First-principles data

According to DFT (r2SCAN), yttrium nickel aluminum germanide (Y3NiAl3Ge2) (#189) has an enthalpy of formation of -0.81 eV per atom.

At the DFT (r2SCAN) level, spinel Lu2MnSe4 shows an enthalpy of formation of -1.76 eV per atom.

According to DFT-PBE, Li2W2O7 (C2/m) has a theoretical band gap Eg of 4.38 eV. When Li2W2O7 (P-1) is measured, the band gap is 4.03 eV (powder, UV-Vis diffuse reflectance).

According to r2SCAN+rVV10, MnO(SeO3) (#12) has an atomic volume of 10.9 Å^3/atom. When MnO(SeO3) (Pnma) is measured, the volume is 13.39 Å³/atom (diffraction).

At the r2SCAN+rVV10 level, Be11SiB2C4 (P-4m2) shows an atomic volume of 7.3 Å^3/atom.

According to r2SCAN+U, LiNbO3-type nickel titanium trioxide has a magnetic moment of 0.00 μB/atom. Experiment gives NiTiO3 (R-3) a saturation moment per atom of 0.446 μB (in a saturating field, 1.5 K, pulsed-field magnetisation).

At the DFT-PBE level, RbEuGdS3 (P3m1) shows an enthalpy of formation of -1.94 eV per atom.

At the DFT (r2SCAN) level, DyRhPt6 intermetallic (#225) shows a theoretical density of 18.66 g/cm3, a decomposition energy (negative if stable) of 35 meV atom⁻¹ and a Fermi-level density of states of 1.18 per eV per atom.

At the r2SCAN+rVV10 with independent particles and HSE06's gap level, Pb(OH)2 (plumbous hydroxide) (#33) (gap: HSE06, wavelength: 589, thickness: 500) shows a high-frequency dielectric constant ε∞ in the independent-particle approximation of 3.91.

At the PBEsol against the same mixture level, LiRuIn2 (Fm-3m) (compare: mixture) shows a formation energy with respect to competing phases (PBEsol) of 45 meV atom⁻¹.

At the r2SCAN+rVV10 level, lead bismuth oxide (Pb5Bi2O8) (#1) shows an atomic volume of 19.2 Å^3/atom.

At the hybrid DFT (HSE06) level, Ti2O3(SO4) (#180) shows a theoretical band gap Eg of 4.46 eV.

According to DFT (r2SCAN), yttrium gold germanide (YAuGe) (#186) has an enthalpy of formation of -0.92 eV per atom.

According to DFT (r2SCAN), CaTm4C2O3 (#166) has a theoretical density of 9.18 g/cm3 and a decomposition energy (negative if stable) of 19 meV atom⁻¹.

At the DFT (r2SCAN) level, Sc2CuAl3 intermetallic (#63) shows a theoretical density of 3.81 g/cm3, a decomposition energy (negative if stable) of -2 meV atom⁻¹, a cohesive energy Ec of 4.30 eV per atom and a Fermi-level density of states of 0.64 per eV per atom.

According to DFT-PBE, LaB3O6 (lanthanum metaborate) (#146) has a shear modulus of 94 GPa and an elastic modulus (E) of 234 GPa.